First-principles data

## MnP-type NiSi (space group Pnma, orthorhombic)
r²SCAN results
pressure coefficient dν/dP of the highest optical mode at Γ: 3.33 cm⁻¹ per GPa
Gruneisen parameter of the highest-frequency Gamma-point phonon: 1.43
dω/dP of the highest Raman-active mode: 3.33 cm⁻¹ per GPa
lowest Grüneisen coefficient of Brillouin-zone-centre vibrations with frequencies exceeding 50 cm⁻¹: 1.07
bulk modulus B under hydrostatic conditions: 177 GPa
highest Γ-point phonon frequency without LO–TO splitting: 414 1/cm
expt.: NiSi (Pnma): highest zone-centre phonon 398 cm⁻¹ (film, Raman scattering at room temperature)